Computed values

At the DFT (LDA) level, L12 Mn3Ir (Pm-3m) shows a ΔHf of -0.1 eV atom⁻¹.

According to r2SCAN+D3, antifluorite dimagnesium stannide has a theoretical electronic band gap of 0.2 eV. In the lab, it shows a band gap of 0.33 eV (antifluorite, 0 K).

At the DFT-PBEsol level, tetragonal Na3PS4 (P-421c) shows a top Γ-point phonon frequency ν_max with the long-range dipole-dipole (LO-TO) correction of 551 cm-1.

According to LAK, orthorhombic disilver chromate has an average volume per atom of 14 Å^3/atom. As measured, it has a volume of 13.99 Å³/atom (diffraction).

At the rVV10 level, L12 YPt3 shows an average volume per atom of 18 Å^3/atom. Measurements on YPt3 (Pm-3m) find a volume of 16.84 Å³/atom (diffraction).

According to DFT-r2SCAN, Ba2GdInSe5 (No. 36) has a lattice parameter a of 4.306 angstrom, a b-axis lattice constant of 19.066 angstrom and a c-axis lattice parameter of 13.428 angstrom. In the lab, it shows a = 4.269, b = 18.79, c = 13.269 Å (153 K, diffraction, on the paper's own axes).

According to rVV10, gadolinium orthoaluminate perovskite has a ΔHf of -3.5 eV atom⁻¹. Experiment gives it a formation enthalpy of -1785 kJ/mol (perovskite, 298 K).

At the HSEsol level, powellite (calcium molybdenum oxide) shows a c33 of 134 GPa, a c44 of 36.4 GPa and a c66 of 45.4 GPa. In experiments on it, the C33 is 126.5 GPa (tetragonal, single crystal, 298 K), the C44 is 36.9 GPa (single crystal, 293 K) and the C66 is 45 GPa (tetragonal 4/m, single crystal).

At the r2SCAN0 level, RbBi2 (No. 227) shows an average volume per atom of 37 Å^3/atom.

According to HSE06+D3, berndtite (stannic sulfide) (No. 164) has a compression modulus of 43 GPa. Experiment gives it a bulk modulus of 29 GPa (berndtite, single crystal, isothermal, linear P-V fit to 5 GPa, static compression).

According to r2SCAN+D3, YNiC2 (No. 38) has an average volume per atom of 12 Å^3/atom.

According to DFT-PBE, EuBiW2O9 (No. 62) has a theoretical electronic band gap of 0.0 eV.